Compound	Symmetry	Case	measured	Method	Remark	Result
CaAg2Se2	P-3m1	In at the Ca position, 1/6 substitution	-	hybrid DFT (HSE06)	-	calculated widest band gap in the vicinity of the Fermi level 0.924 eV; calculated HOMO-LUMO energy gap ΔEHL 0.000 eV
In4Ga2P3Sb3	P1	-	-	hybrid DFT (HSE06)	-	calculated widest band gap in the vicinity of the Fermi level 0.795 eV; calculated HOMO-LUMO energy gap ΔEHL 0.795 eV
zinc blende ZnO	-	Pb at the Zn position, x_Pb = 6.25%	undoped ZnO (zinc blende, F-43m): band gap 3.27 eV	r²SCAN+rVV10+SOC	-	calculated widest band gap in the vicinity of the Fermi level 1.571 eV; calculated HOMO-LUMO energy gap ΔEHL 1.571 eV
orthorhombic CaF2	-	-	CaF2 (Fm-3m): band gap 12.0 eV	rev-vdW-DF2	-	calculated widest band gap in the vicinity of the Fermi level 7.586 eV; calculated HOMO-LUMO energy gap ΔEHL 7.586 eV
wadsleyite (Mg2SiO4)	Imma	Se at the Si position, 1/4 substitution	undoped Mg2SiO4 (Pnma): optical gap 8.4 eV (optical absorption and reflectivity)	hybrid DFT (HSE06)	-	calculated widest band gap in the vicinity of the Fermi level 5.258 eV; calculated HOMO-LUMO energy gap ΔEHL 5.258 eV
InAl5As6	C2	-	-	HISS	-	calculated widest band gap in the vicinity of the Fermi level 2.345 eV; calculated HOMO-LUMO energy gap ΔEHL 2.345 eV
Pb5Sn2Se2Te5	Cm	Ge at the Sn position (next to 3 Se and 3 Te), 1/6 substitution	-	DFT (r2SCAN)	doubtful: the cells may differ in a second way, such as a distortion that only some of them made, so their differences needn't come from the stated change	calculated widest band gap in the vicinity of the Fermi level 0.761 eV; calculated HOMO-LUMO energy gap ΔEHL 0.761 eV
RbCuO2	C2/c	Ba substituting for Rb, 1 in 8	-	DFT (LDA)	doubtful: the moment doesn't fit the electron count, so bands are partly filled on this k-mesh	calculated widest band gap in the vicinity of the Fermi level 0.686 eV; calculated HOMO-LUMO energy gap ΔEHL 0.000 eV
Ba2BiNbO6	C2/m	Zn at the Bi position, 1/4 substitution	Ba2BiNbO6 (double perovskite, R-3): band gap 2.8 eV (film, 300 K, UV-vis-NIR absorption)	DFT-PBEsol	-	calculated widest band gap in the vicinity of the Fermi level 1.945 eV; calculated HOMO-LUMO energy gap ΔEHL 0.000 eV
3R-AgInO2	-	Cr at the In position, 1/7 substitution	undoped AgInO2 (α, delafossite, R-3m): band gap 1.92 eV	hybrid DFT (HSE06)	-	calculated widest band gap in the vicinity of the Fermi level 1.818 eV; calculated HOMO-LUMO energy gap ΔEHL 1.818 eV; total magnetic moment per cell 3 Bohr magnetons; maximum site-projected spin moment 2.902 Bohr magnetons
Tl3SCl	C2/m	neutral vacant Tl site (next to 3 Cl and 1 S), supercell of 30 atoms	-	hybrid DFT (HSE06)	-	calculated widest band gap in the vicinity of the Fermi level 0.617 eV; calculated HOMO-LUMO energy gap ΔEHL 0.000 eV
TaVO5	Pnma	Re at the Ta position, 1/4 substitution	-	hybrid DFT (HSE06)	doubtful: the moment doesn't fit the electron count, so bands are partly filled on this k-mesh	calculated widest band gap in the vicinity of the Fermi level 1.721 eV; calculated HOMO-LUMO energy gap ΔEHL 0.000 eV; total magnetic moment per cell 1.333 Bohr magnetons; maximum site-projected spin moment 0.963 Bohr magnetons
Cd3HgS2Te2	R3m	-	-	HISS	-	calculated widest band gap in the vicinity of the Fermi level 0.818 eV; calculated HOMO-LUMO energy gap ΔEHL 0.818 eV
pseudowollastonite-type SrSiO3	-	Cu at the Si position (site 2 of 2), 1/6 substitution	-	DFT-PBEsol	-	calculated widest band gap in the vicinity of the Fermi level 3.413 eV; calculated HOMO-LUMO energy gap ΔEHL 0.248 eV
BeCu2SiS4	I-42m	I at the S position, 1/20 substitution	-	DFT-PBEsol	doubtful	calculated widest band gap in the vicinity of the Fermi level 0.748 eV
CaMnC2O6	R-3	Ag substituting for Ca, 1 in 4	-	hybrid DFT (HSE06)	-	calculated widest band gap in the vicinity of the Fermi level 4.294 eV; calculated HOMO-LUMO energy gap ΔEHL 0.000 eV; total magnetic moment per cell 19 Bohr magnetons; maximum site-projected spin moment 4.608 Bohr magnetons